First-principles data

[PET-MAD-S 1.6 (machine-learned potential)] SiSn in P4_122: cell volume per atom = 27.0 Å³ per atom
[HSE06] hafnium silver zinc fluoride (Hf2Ag2ZnF14) in C2/m: theoretical E_gap = 0.90 eV
[MACE-MPA-0 (machine-learned potential)] Cd3Hg5S4Se4 in P3m1: bulk modulus B = 43 GPa
[PBEsol] MoSnS2Te2 in P-3m1, on the lattice of ZrSnS2Te2 (remark: doubtful): DOS near E_F (about ±0.2 eV) = 0.581 states/eV per atom
[r2SCAN] Cu-Sn compound Cu6Sn in R-3m, +2.25% biaxial strain in the (10-10) plane: cell volume per atom = 13.1 Å³ per atom
[PBEsol+DMFT] Ta-Ru-Pt compound Ta2RuPt in Cmmm, -1.6% uniaxial strain along [001]: largest persistent d-electron local moment in the paramagnet = 0.035 μ_B, instantaneous d-shell moment (maximum over sites) = 1.486 μ_B, quasi-particle mass in units of the bare band mass = 1.027
[PBEsol] BaPt2Sb2 in I4/mmm: lowest optical phonon frequency at Γ (imaginary shown as negative) = -61.95 cm-1
[LDA] C18H8N4O2 in C2/m, at 2 GPa: theoretical E_gap = 0.91 eV
[PBEsol] As4S3Te3, isolated sheet, +3% biaxial strain in its plane: average distance from each atom to its closest neighbor = 2.533 angstrom, vertical distance between the top and bottom atoms = 6.542 angstrom, minimum first-shell distance around As = 2.319 angstrom, d_max from As to its first coordination shell = 3.282 angstrom
[PBEsol] Mn-Fe-Au-Ga compound MnFeAu4Ga2 in P4/mmm: mass density = 13.87 g/cm^3, average distance from each atom to its closest neighbor = 2.719 angstrom, lattice parameter along the a axis = 4.431 angstrom, unit cell dimension c = 6.329 angstrom, mean distance between the gold site and the 12 closest atoms = 2.860 angstrom
[PET-OMat-S (machine-learned potential)] Ca8Co in Fm-3m: longitudinal sound speed in the polycrystalline material = 3.966 km s⁻¹, transverse wave speed c_T in a polycrystalline solid = 1.955 km s⁻¹, θ_D^el = 194.6 K
[LDA] RePtS2Se2 in Pm: theoretical E_gap = 0.00 eV
[PBEsol] VPd3 in Pm-3m, -0.5% biaxial strain in the (001) plane (remark: doubtful): ⟨v_F⟩ = 2.118 10⁵ m/s
[PBEsol] Hf-Zr-In compound HfZr4In in P4/mmm: theoretical E_gap = 0.00 eV
[r2SCAN+SOC] CaGa2Sb in P4/mmm: formation enthalpy = -0.38 eV per atom
[OFR2] titanium palladium germanide (TiPdGe) in Pnma, at 5 GPa: cell volume per atom = 14.8 Å³ per atom [experimental value: TiPdGe (P-62m) at ambient pressure: volume 15.52 Å³/atom (293 K, diffraction)]